Computed values

Bi₆SeS₅Te₃ (Cm, No. 8) was studied in HSE06+D3, where its cell volume per atom equals 29.5 Å^3/atom.
Within PBEsol, BaPd₂Al (Pmmn, No. 59) is found to have a cell volume per atom of 23.3 Å^3/atom.
Ti₁₀Zn₈AlGa (I4/mmm, No. 139) was studied in r2SCAN, where its cell volume per atom equals 15.3 Å^3/atom.
ScTiTaO6 (P42nm) was studied in PBEsol, where its cell volume per atom equals 11.3 Å^3/atom.
Within PBEsol, Mn2Fe4CoNi2Pd3 (Pmm2) is found to have a cell volume per atom of 12.4 Å^3/atom.
Within PET-OMAD-S (machine-learned potential), VMo (Fd3̄m, No. 227) is found to have a cell volume per atom of 14.1 Å^3/atom.
Within PBEsol, Mg₂Ir₃Sb (P3̄m1, No. 164) is found to have a cell volume per atom of 15.3 Å^3/atom.
Within SevenNet-0+D3(BJ) (machine-learned potential), Sc2Se3 (R-3m) is found to have a cell volume per atom of 22.9 Å^3/atom.
SbScO₃ (R3m, No. 160) was studied in PBEsol, where its cell volume per atom equals 14.5 Å^3/atom.
Within r2SCAN, Mg2Zn6Se3STe4 (Fmm2) is found to have a cell volume per atom of 26.1 Å^3/atom.
V₂OH₂F₂ (C2/c, No. 15) was studied in HISS, where its cell volume per atom equals 10.9 Å^3/atom.
Within EAM (force field), MoPt₅Cu₄ (P4/mmm, No. 123) is found to have a cell volume per atom of 13.4 Å^3/atom.
Within SevenNet-l3i5 (machine-learned potential), Hf₇ZrC₄S₂O₂ (Pm, No. 6) is found to have a cell volume per atom of 13.8 Å^3/atom.
MoRh₃Al₂ (P4/mmm, No. 123) was studied in optPBE-vdW, where its cell volume per atom equals 14.0 Å^3/atom.
Mg₅RhHg (C2/m, No. 12) was studied in PBEsol, where its cell volume per atom equals 20.0 Å^3/atom.
Within r2SCAN, La₄PtNi₂Pd (Pmm2, No. 25) is found to have a cell volume per atom of 24.2 Å^3/atom.
Rb2AcOsO6 (Fm-3m) was studied in r2SCAN, where its cell volume per atom equals 16.5 Å^3/atom.
Ni₆SiS₂ (I4mm, No. 107) was studied in r2SCAN, where its cell volume per atom equals 11.9 Å^3/atom.
Within PET-OMAD-S (machine-learned potential), MgYRh (P6̄2m, No. 189) is found to have a cell volume per atom of 20.0 Å^3/atom.
GaAl₇Sb₈ (Pmm2, No. 25) was studied in HSE06, where its cell volume per atom equals 29.3 Å^3/atom.
Measurements on BaSnO3 (Pm-3m) find a volume of 13.87 Å³/atom (diffraction). Within PBEsol, BaSnO₃ (C2/c, No. 15) is found to have a cell volume per atom of 16.6 Å^3/atom.
TlCdSbBr₆ (P312, No. 149) was studied in r2SCAN, where its cell volume per atom equals 36.2 Å^3/atom.
GaAl2PAs2 (Immm) was studied in PBEsol, where its cell volume per atom equals 17.6 Å^3/atom.
Within rVV10, HfSbSe₄ (C2/m, No. 12) is found to have a cell volume per atom of 26.8 Å^3/atom.
Be₂Zn₃Se₅ (R3m, No. 160) was studied in MACE-MPA-0 (machine-learned potential), where its cell volume per atom equals 21.2 Å^3/atom.
SrGeH₆ (R3̄m, No. 166) was studied in PBEsol+D3, where its cell volume per atom equals 9.8 Å^3/atom.
Fr2RbSb (P63/mmc) was studied in r²SCAN+D3(BJ), where its cell volume per atom equals 54.1 Å^3/atom.
Within r2SCAN, Na₄Al₂Sc₂Te₃Se₅ (Cm, No. 8) is found to have a cell volume per atom of 24.4 Å^3/atom.
Within PET-OMAD-S (machine-learned potential), CsLaTe₂ (C2/m, No. 12) is found to have a cell volume per atom of 41.7 Å^3/atom.
Fe₂Co₃PdPt (Cm, No. 8) was studied in PBEsol, where its cell volume per atom equals 12.1 Å^3/atom.
Cd₄Hg₄Se₂TeS₅ (Cm, No. 8) was studied in SevenNet-0+D3(BJ) (machine-learned potential), where its cell volume per atom equals 27.5 Å^3/atom.
Within MEAM (force field), FePt₅ (P4/mmm, No. 123) is found to have a cell volume per atom of 14.5 Å^3/atom.